{"formula": "InN4Sc2Y", "sg": "P4/mmm", "xc": "PBEsol", "computed electronic band gap [eV]": 0.2}
{"formula": "CoFe", "sg": "Cmmm", "case": "ε_biax = -3% in the (001) plane, all other strains zero", "xc": "PBEsol", "average DOS within approximately ±0.2 eV of the Fermi level [states/eV per atom]": 0.959, "DOS spin polarization near EF [%]": -55.36, "largest local spin magnetic moment μ_spin [Bohr magnetons]": 2.432, "strain energy Es [meV/atom]": 36.83, "⟨σ∥⟩ (tension positive) [GPa]": -17.73, "experiment": "unstrained CoFe (Pm-3m): ordered moment 2.8 μB (for Fe, ordered alloy, approximate, neutron diffraction and magnetization)"}
{"formula": "MgTe2Zn", "sg": "Amm2", "xc": "PBE", "average DOS within approximately ±0.4 eV of the Fermi level [states/eV per atom]": 0.211}
{"formula": "Al2C2HfTa3", "sg": "P3m1", "xc": "r2SCAN", "formation energy per atom [eV atom⁻¹]": -0.7}
{"formula": "CoNi2TeO6", "sg": "R3", "case": "+4.5% shear strain between [11-20] and [0001]", "xc": "PBE", "remark": "doubtful", "average DOS within approximately ±0.2 eV of the Fermi level [states/eV per atom]": 0.210, "DOS spin polarization near EF [%]": -96.00, "strain energy Es [meV/atom]": 4.954}
{"formula": "Bi2GeSb2Se7", "sg": "P3m1", "case": "(0001) in-plane biaxial strain of -1%", "xc": "rVV10", "remark": "doubtful: the gap is so narrow that the bands may be crossed or inverted", "computed electronic band gap [eV]": 0.1}
{"formula": "MnNaO4Zr", "sg": "Imma", "xc": "PBE+U", "a [Å]": 6.039, "unit-cell parameter b [Å]": 6.440, "c lattice constant [Å]": 9.566}
{"formula": "beta-Lu2O7Si2", "case": "-1.2% [100] uniaxial strain", "xc": "PBE0@PBE", "computed electronic band gap [eV]": 7.5, "experiment": "unstrained Lu2O7Si2 (C2/m): optical gap 7.15 eV (10 K, exciton peak in synchrotron VUV luminescence excitation)"}
{"formula": "HLiNb2O6", "sg": "R3", "case": "pressure: 1.5 GPa", "xc": "PBEsol", "mean atomic volume [A^3/atom]": 10}
{"formula": "VNiP2S6", "sg": "C2", "xc": "PBE", "net magnetic moment μ [μ_B/atom]": 0.1}
{"formula": "NaBiS2", "sg": "Fddd", "xc": "PBEsol", "a [Å]": 7.945, "unit-cell parameter b [Å]": 7.948, "c lattice constant [Å]": 11.62, "mass density [g cm⁻³]": 5.361, "⟨dNN⟩ [Å]": 2.802}
{"formula": "La2Ru3Fe3Si4", "sg": "P2/m", "case": "-0.5% uniaxial strain along [010]", "xc": "PBEsol", "mean atomic volume [A^3/atom]": 15}
{"formula": "AlN2Y", "sg": "R-3m", "xc": "PBEsol", "formation energy per atom [eV atom⁻¹]": -1.4}
{"formula": "cubic perovskite AgF3Mg", "xc": "PBEsol", "mean atomic volume [A^3/atom]": 12}
{"formula": "BN", "case": "sheet", "xc": "LDA", "mean in-plane stiffness (2D Young's modulus) [N/m]": 282.2}
{"formula": "InN3Sc2", "sg": "P-3m1", "case": "+1% [0001] uniaxial strain", "xc": "LDA", "directionally averaged hole effective mass (harmonic mean) [m0]": 0.395, "strain energy Es [meV/atom]": 1.146, "uniaxial tensile stress (negative in compression) [GPa]": 3.605}
{"formula": "Pb2AlTaO6", "sg": "P4/mmm", "xc": "rev-vdW-DF2", "formation energy per atom [eV atom⁻¹]": -2.4}
{"formula": "Cr3O7Sn", "sg": "P21/m", "xc": "r2SCAN", "largest local spin magnetic moment μ_spin [Bohr magnetons]": 2.580}
{"formula": "Al10NbW", "sg": "P312", "case": "ε_biax = +3% in the (0001) plane, all other strains zero", "xc": "PBE", "remark": "doubtful", "average DOS within approximately ±0.4 eV of the Fermi level [states/eV per atom]": 0.323}
{"formula": "Nb2Ru3Ta3", "sg": "R-3m", "case": "pressure: 3 GPa", "xc": "PBE", "ΔV/V [%]": -1.409}
{"formula": "Sc2InGaO6", "sg": "Cm", "xc": "SevenNet-0 (machine-learned potential)", "mean atomic volume [A^3/atom]": 13}
{"formula": "AlGaN4Sc2", "sg": "Cm", "xc": "PBE", "a [Å]": 10.22, "unit-cell parameter b [Å]": 3.084, "c lattice constant [Å]": 5.360, "mass density [g cm⁻³]": 4.830, "⟨dNN⟩ [Å]": 2.122}
{"formula": "Al2InGa3N3P3", "sg": "P31m", "xc": "HSEsol", "computed electronic band gap [eV]": 0.0}
{"formula": "Y6InC2Pb", "sg": "P4/mmm", "xc": "r2SCAN", "computed electronic band gap [eV]": 0.0}
{"formula": "GaN4Y3", "sg": "P3m1", "xc": "HSEsol", "computed electronic band gap [eV]": 1.7}
{"formula": "Bi2In2SeTe5", "case": "sheet", "xc": "PW91", "remark": "doubtful", "ionization potential [eV]": 5.0}
{"formula": "Ni2In5", "sg": "I4/mmm", "case": "at 8 GPa", "xc": "PBE", "remark": "doubtful", "average DOS within approximately ±0.2 eV of the Fermi level [states/eV per atom]": 0.422}
{"formula": "GeO8Si2Sn", "sg": "Pmmm", "case": "+1% [010] uniaxial strain", "xc": "revPBE+D3(BJ)", "directionally averaged hole effective mass (harmonic mean) [m0]": 1.493}
{"formula": "Ag3Cu3Sn2", "sg": "Pmm2", "case": "+1.5% biaxial strain in the (001) plane", "xc": "PET-OMAD-S (machine-learned potential)", "mean atomic volume [A^3/atom]": 16}
{"formula": "PbSe", "sg": "Cmcm", "case": "at 2 GPa", "xc": "rev-vdW-DF2", "remark": "doubtful: the k-points may have missed a band edge, or a crossing of bands", "computed electronic band gap [eV]": 0.6, "experiment": "PbSe (Fm-3m) at ambient pressure: band gap 0.26 eV (295 K, optical absorption edge)"}
{"formula": "Ge2O8SiSn", "sg": "Cmm2", "case": "(001) in-plane biaxial strain of +2%", "xc": "PBEsol", "computed lowest direct band-gap energy E_dir [eV]": 1.185}
{"formula": "2H-AsIn", "case": "shear strain of +0.75% between the [1-100] and [11-20] directions", "xc": "LDA", "strain energy Es [meV/atom]": 0.099, "shear stress component [GPa]": 0.181}